First-principles data

Compound & Space group & Case & Method & Volume [Å³/atom] & measured \\
\hline
CaPb2Zn2 & P4/nmm & - & AM05 & 25.2 & - \\
L21 GeMnNi2 & - & - & PET-OMat-S (machine-learned potential) & 12.1 & - \\
AlB2 & P6/mmm & - & PET-OMAD-S (machine-learned potential) & 8.5 & - \\
Ti2SiGe & Pmmm & - & GGA-PBEsol & 14.9 & - \\
B3Cr2Fe2Ti3 & R-3m & - & GGA-PBE & 12.2 & - \\
Hf4N5Zr & R-3m & - & GGA-PBEsol & 11.4 & - \\
PtAgCuAl & Pmmm & +0.8% uniaxial strain along [010] & optB88-vdW & 14.8 & - \\
AgCu2Ni & I-4m2 & uniaxial [110] strain of +1.2% & r²SCAN & 12.7 & - \\
CuCd4As3 & P-6m2 & - & GGA-PBEsol & 21.5 & - \\
CaCu5-type Cu5La & - & - & PET-OMat-S (machine-learned potential) & 15.9 & - \\
Ge3Si5 & Cm & - & GGA-PBEsol & 22.0 & - \\
Al3AsPSb & P3m1 & -3% equibiaxial strain in (0001) & r²SCAN & 23.0 & - \\
Ba3HfZr2O9 & P4/mmm & - & SevenNet-l3i5 (machine-learned potential) & 15.2 & - \\
Mg2SSe & P3m1 & - & r2SCAN+D3(BJ) & 24.1 & - \\
Ni3Pb2S2 & R-3m & +1.5% equibiaxial strain in (0001) & r²SCAN & 18.1 & unstrained Ni3Pb2S2 (R-3m): volume = 17.51 Å³/atom (diffraction) \\
NbO3Sr & Cmcm & under 5 GPa & GGA-PBE & 12.6 & NbO3Sr (Pnma) at ambient pressure: volume = 13.07 Å³/atom (diffraction) \\
HfN4Sc3 & Pm-3m & - & GGA-PBE & 11.5 & - \\
γ′-Fe3NNi & - & - & GGA-PBEsol & 10.4 & - \\
HgTe8Zn7 & Pm & +3% equibiaxial strain in (010) & GGA-PBEsol & 29.9 & - \\
NbO4Sc & P-4m2 & - & r²SCAN & 10.6 & - \\
Ge4STe3 & Pm & +3% equibiaxial strain in (010) & r2SCAN+rVV10 & 27.2 & - \\
Ag2Ba2CTe & P-6m2 & - & GGA-PBEsol & 26.4 & - \\
Ag2S & Cmcm & relaxed from Cmc2_1 & r²SCAN & 20.4 & Ag2S (P21/c): volume = 18.90 Å³/atom (diffraction) \\
MoReS4 & R3m & under 3 GPa & optB88-vdW & 17.4 & - \\
Co2CuNi & I4/mmm & - & GGA-PBE & 11.2 & - \\
Fe2MnNi & P4/mmm & uniaxial [001] strain of -1% & MEAM (force field) & 11.8 & - \\
Ge5PbSi4 & I-4m2 & +1% equibiaxial strain in (001) & GGA-PBE & 24.2 & - \\
SbSe5Ta & I4mm & - & MACE-MPA-0 (machine-learned potential) & 47.3 & - \\
AlB2N2P & Cm & - & PBE+D3(BJ) & 12.6 & - \\
Ag5Cu2In3 & Pm & -1.5% equibiaxial strain in (001) & GGA-PBE & 18.9 & - \\
L12 Co3Nb & - & under 7.5 GPa & optB88-vdW & 11.7 & - \\
Co3MoNb3Ru5 & Pmm2 & uniaxial [001] strain of +2% & MACE-MPA-0 (machine-learned potential) & 14.4 & - \\